Simulation summary

Compound & Space group & Case & Theory & Remark & Result & observed \\
\hline
CGe7Si8 & F-43m, #216 & biaxially strained by -1% in the (001) plane & PBEsol & - & volume 19.6 Å³ per atom & - \\
HfO8Ti3 & Cm, #8 & - & PBEsol & - & lattice constant a 12.41 Å; lattice constant b 3.794 Å; lattice constant c 6.636 Å; density 4.994 g/cm³; mean distance to the nearest neighbour 1.869 Å; β of the conventional cell 106.6 ° & - \\
BiRuO3 & Pm-3m & - & PBEsol & - & density of states within about 0.2 eV of the Fermi level 0.736 states/eV per atom; spin polarisation near the Fermi level -40.38 %; largest spin moment on one atom 0.647 μB & - \\
BLiSeTe & Pmm2, #25 & in the unit cell of LiBSTe & PBEsol & - & density of states within about 0.2 eV of the Fermi level 0.167 states/eV per atom; mean Fermi velocity 9.658 10⁵ m/s & - \\
half-Heusler CoSbTi & F-43m, #216 & at a pressure of 2 GPa & MACE-MPA-0 (machine-learned potential) & - & volume 16.8 Å³ per atom & - \\
N8Sn3Zr3 & P-6, #174 & - & PET-OMAD-S (machine-learned potential) & - & volume 16.8 Å³ per atom & - \\
HMnO2 & Pnma, #62 & - & r2SCAN & - & magnetic moment 0.00 μB per atom & - \\
Ag2F6FeLi & P21/c, #14 & - & PBE+U & - & volume 12.6 Å³ per atom & - \\
O8SiSn2Ti & P3m1, #156 & at a pressure of 3 GPa & PBEsol & - & hole mass (harmonic mean over directions) 3.061 m_e & - \\
Al3Ga2N6Sc & P3m1, #156 & - & MACE-MPA-0 (machine-learned potential) & - & shear modulus (Hill average) 80.13 GPa; Young's modulus (Hill average) 206.8 GPa; elastic constant C11 304.5 GPa; elastic constant C12 108.7 GPa; elastic constant C13 87.69 GPa; elastic constant C33 303.0 GPa & - \\
Ga2GeTe4 & - & isolated sheet & PBEsol & doubtful & work function 4.84 eV & - \\
S & P3221 & - & PBE+D3(BJ) & - & lowest optical phonon at the zone centre (negative if imaginary) 126.4 cm⁻¹; mean electronic relative permittivity 5.971; long-wavelength refractive index (mean over directions) 2.444; birefringence (extraordinary less ordinary index) 0.841 & S (Fddd): refractive index = 2.038 (native sulphur); S (α, orthorhombic, Fddd): size of the birefringence = 0.288 (at 589 nm) \\
diamond-cubic Ge & Fd-3m & at 1.5 GPa & GW (G₀W₀@PBE) & - & calculated smallest direct gap 1.291 eV & - \\
FeLa2O6Sc & R-3, #148 & -1.5% uniaxial strain parallel to [0001] & PET-OMat-S (machine-learned potential) & - & energy relative to the unstrained cell 1.846 meV/atom; uniaxial stress, positive in tension -3.103 GPa & - \\
Co4Fe5Mn & P4/mmm, #123 & - & LDA & - & magnetic moment 1.97 μB per atom & - \\
B3 CTi & - & - & PET-OMAD-S (machine-learned potential) & - & volume 12.9 Å³ per atom & CTi (Fm-3m): volume = 10.13 Å³/atom (diffraction) \\